{"compound": "rhombohedral SnAs2S6", "space_group": "R3", "method": "r²SCAN+rVV10", "shear modulus [GPa]": 15, "Young's modulus [GPa]": 37}
{"compound": "rhombohedral Mg4TeSe3", "space_group": "R-3m", "method": "r²SCAN+rVV10", "bulk modulus [GPa]": 63}
{"compound": "trigonal AlFe2Tb(10-10) surface", "space_group": "P-3m1", "method": "DFT (r2SCAN)", "surface energy [J/m2]": 1.42}
{"compound": "monoclinic RhMn3As4(011) surface", "space_group": "P2/m", "method": "DFT (r2SCAN)", "work function [eV]": 4.93}
{"compound": "rhombohedral NbTi3C4", "space_group": "R-3m", "method": "DFT (r2SCAN)", "energy of formation [eV/atom]": -0.91}
{"compound": "orthorhombic LiSb3O4Cl2", "space_group": "Amm2", "method": "diffusion Monte Carlo on cohesion (with LDA's fixed nodes, against r²SCAN)", "correction by diffusion Monte Carlo to the cohesive energy [eV per atom]": 0.00}
{"compound": "monoclinic Fe5CaAs3", "space_group": "P21/m", "method": "r²SCAN+DMFT at 600 K with a fixed double counting, paramagnetic", "paramagnet's gap by DMFT [eV]": 0.0, "largest instantaneous local moment along one axis by DMFT [μB]": 2.47, "lasting local moment by DMFT [μB]": 2.04}
{"compound": "cubic V4SiSe4S4", "space_group": "F-43m", "method": "DFT (r2SCAN)", "energy of formation [eV/atom]": -0.99}
{"compound": "orthorhombic Mg2PN3", "space_group": "Cmc21", "method": "derived from r²SCAN and from AFQMC on cohesion (with the RPA's size correction)", "cohesive energy by AFQMC per volume [eV/Å³]": 0.4316}
{"compound": "cubic CaPo", "space_group": "Fm-3m", "method": "G0W0 with the Wannier-Mott model (from r²SCAN)", "remark": "with the binding by the Wannier-Mott model", "energy of the lowest direct exciton by G0W0 and the Bethe-Salpeter equation [eV]": 3.04}
{"compound": "rhombohedral CeK2Te3O12", "space_group": "R-3m", "method": "DFT (r2SCAN)", "density [g/cm³]": 4.51, "energy above competing phases [meV/atom]": 41, "cohesive energy [eV/atom]": 4.28}
{"compound": "orthorhombic HgBa2S3(210) surface", "space_group": "Pnma", "method": "DFT (r2SCAN)", "ionization energy [eV]": 4.50}
{"compound": "orthorhombic CoNbB3", "space_group": "Cmcm", "method": "DFT-PBEsol", "volume [Å³/atom]": 8.6}
{"compound": "6H-MoCr2Ba3O9", "method": "DFT (r2SCAN)", "bulk modulus [GPa]": 141}
{"compound": "C14 Be2Fe", "method": "DFT (r2SCAN)", "net moment [μB/atom]": 0.71, "lab value": "saturation moment per atom 0.6467 μB (5 K, magnetization)"}
{"compound": "monoclinic Mn2Bi2O7", "space_group": "C2/m", "method": "r²SCAN+U", "net moment [μB/atom]": 0.00}
{"compound": "tetragonal CaLi2SiS4", "space_group": "I-42m", "method": "DFT (r2SCAN)", "net moment [μB/atom]": 0.00}
{"compound": "orthorhombic Rh5V3", "space_group": "Amm2", "method": "OFR2", "energy of formation [eV/atom]": -0.39}
{"compound": "orthorhombic Ga2Co3Ge", "space_group": "Cmmm", "method": "DFT (r2SCAN)", "density [g/cm³]": 9.20, "energy above competing phases [meV/atom]": 56, "cohesive energy [eV/atom]": 4.06, "states at Fermi level [per eV per atom]": 0.34}
{"compound": "Ca3LaH8", "space_group": "Pm-3m", "system": "wavelength: 633, thickness: 10", "method": "r²SCAN, for the best-conducting or the mean polarisation", "energy of the lowest plasmon for the best-conducting or the mean polarisation [eV]": 1.41}
{"compound": "orthorhombic CoWB(001) surface", "space_group": "Pnma", "system": "treated as non-magnetic", "method": "DFT (r2SCAN)", "work function [eV]": 4.68}
{"compound": "Sr2CuO3", "space_group": "Immm", "method": "r²SCAN+U", "volume [Å³/atom]": 14.5, "lab value": "volume 14.54 Å³/atom (diffraction)"}
{"compound": "monoclinic InBiS2", "space_group": "P21/m", "method": "the RPA on formation and cohesion (on r²SCAN's orbitals)", "remark": "from fcc In", "formation energy by the RPA [eV per atom]": -0.525}
{"compound": "triclinic W2CuLi2O8", "space_group": "P-1", "method": "hybrid DFT (HSE06)", "largest atomic moment [μB]": 0.77, "magnetisation [T]": 0.00, "lead of parallel spins over the best other order [meV per magnetic atom]": -1, "lab value": "ordered moment 0.65 μB (for Cu, 1.5 K, neutron powder diffraction)"}
{"compound": "tetragonal Cd2TeSe", "space_group": "P-4m2", "method": "HSE06+D3", "calculated least direct gap [eV]": 1.42, "calculated band gap with spin-orbit coupling [eV]": 1.18, "density [g/cm³]": 5.87, "energy above competing phases [meV/atom]": 15}
{"compound": "monoclinic Al2Na2TeS3", "space_group": "C2", "method": "DFT (r2SCAN)", "net moment [μB/atom]": 0.00}
{"compound": "Ca4P6O19", "space_group": "P-1", "method": "DFT (r2SCAN)", "shear modulus [GPa]": 32, "Young's modulus [GPa]": 83}
{"compound": "tetragonal SnBeAg2Te4", "space_group": "I-4", "method": "DFT (r2SCAN)", "bulk modulus [GPa]": 46}
{"compound": "thortveitite-type Sc2Si2O7", "method": "DFT (r2SCAN)", "calculated least direct gap [eV]": 5.13}
{"compound": "YCo2Zn10", "space_group": "Fmmm", "method": "DFT (r2SCAN)", "density [g/cm³]": 7.57, "energy above competing phases [meV/atom]": 30, "cohesive energy [eV/atom]": 2.37, "states at Fermi level [per eV per atom]": 0.32}
{"compound": "triclinic W2Li2O7", "space_group": "P-1", "method": "DFT (r2SCAN)", "net moment [μB/atom]": 0.00}
{"compound": "hexagonal Fe6NbGe6(11-20) surface", "space_group": "P6/mmm", "method": "DFT (r2SCAN)", "work function [eV]": 4.15}